Calculated properties

TPSS predicts that dizirconium silicide (#62) (under biaxial strain of +2.4% in the (001) plane) has a N(E) within ~0.4 eV of E_F of 0.929 states/eV per atom.
rVV10 predicts that α-tetrathiafulvalene (C₆H₄S₄) (#14) (remark: without LO-TO splitting) has a maximum zone-center phonon frequency (no LO-TO splitting) of 3140 cm^-1.
In the lab, unstrained S (Fddd) shows a volume of 25.32 Å³/atom (diffraction). HSE06+D3 gives S (C2/c) (+1.5% biaxial strain in the (100) plane) a mean atomic volume of 28.3 Å3/atom.
GGA-PBEsol predicts that Ru2Co3Ga (Cmmm) has a N(E) within ~0.2 eV of E_F of 0.982 states/eV per atom, a spin polarisation near the Fermi level of 0.34 % and a largest atomic spin magnetic moment of 0.913 μB.